First-principles data

compound	space group	system	theory	remark	result	experiment
In₃PAs₂	Imm2	-	PET-OMat-S (machine-learned potential)	without LO-TO splitting	highest zone-center phonon 292 cm-1	-
TaSbO₅	P1	P1 order with 67% unlike pairs	PBE	doubtful: it includes the strain energy of another functional's geometry	energy relative to the Pm order -14.14 meV/atom	-
GdB₃C₃	R3m	-	r2SCAN	-	magnetic moment 1.00 μB/atom	-
CuSn₃	C2/m	-	WC	doubtful: it includes the strain energy of another functional's geometry	energy relative to the P63/mmc structure -87.23 meV/atom	-
HgSc₂S₄	P4̄2m	-	PBE	-	formation energy -1.21 eV/atom	-
cobalt monogermanide	R3̄m	-0.5% biaxial strain in the (11-20) plane	PBEsol	-	magnetic moment 0.10 μB/atom	-
AgScSSe	Cc	-	PBEsol0	-	calculated band gap 3.20 eV	-
ordered In₀.₅Ga₀.₅As	P3m1	-	MS2	-	calculated band gap 0.17 eV	In0.5Ga0.5As (alloy, F-43m): band gap = 0.72 eV (polycrystal, 300 K, direct, n = 5e16 to 2.5e18 cm-3, photoconductivity)
HfTi₂VO₈	Imm2	-	LDA	doubtful: it includes the strain energy of another functional's geometry	formation energy -3.30 eV/atom	-
WNbCo₆	P6̄m2	-	MACE-MPA-0 (machine-learned potential)	-	elastic constant C44 88.38 GPa	-
K₂TaNbO₆	P4/mmm	-	PBEsol	doubtful	hole mass (harmonic mean over directions) 1.441 m_e	-
Li₄MgPbO₄	C2/m	-	PBEsol	-	mean distance from the Pb site to its 4 nearest neighbours 2.351 Å	-
HfSTe	-	two-dimensional (2D) nanosheet, -1.2% biaxial strain in its plane	r2SCAN	-	ionization potential 4.74 eV	-
NbSTe	P6₃mc	-	PBE+D3(BJ)	-	volume 22.2 Å³/atom	-
ordered AlP₀.₂As₀.₈	R3m	-	revTPSS	-	calculated smallest direct gap 2.296 eV	-
Cu₂In₂SSe₃	C2	-	r2SCAN	-	calculated smallest direct gap 0.247 eV	CuInSe1.5S0.5 (alloy, I-42d): band gap = 1.1 eV (film, 295 K, optical transmission)
ordered Mg₀.₂₅Cd₀.₇₅	Pm3̄m	-	PBE	-	volume 22.6 Å³/atom	Mg0.25Cd0.75 (P63/mmc): volume = 21.22 Å³/atom (diffraction)
BaBiO2Br	I4mm	-1% uniaxial strain along [110]	PBEsol	-	mean transverse strain 0.252 %	-
Hf3TiO8	Immm	+0.75% biaxial strain in the (001) plane	PBE	doubtful	electron effective mass 1.45 m_e	-
In3Ga2AlP6	Cm	-	PBEsol	-	calculated smallest direct gap 1.102 eV	-
In₂Al₃P₃As₂	R3m	+0.8% biaxial strain in the (0001) plane	PBEsol	doubtful	electron effective mass 0.36 m_e	-
Fe₂Pt₃Pd₃	P4̄m2	-	PET-OMat-S (machine-learned potential)	without LO-TO splitting	highest zone-center phonon 202 cm-1	-
GaInO3	R32	-1.5% uniaxial strain along [0001]	PBEsol	-	calculated band gap 1.62 eV	unstrained GaInO3 (β-Ga2O3 type, C2/m): band gap = 3.3 eV (approximate)
NiAgCuAl	F-43m	-	SevenNet-0 (machine-learned potential)	without LO-TO splitting	highest zone-center phonon 227 cm-1	-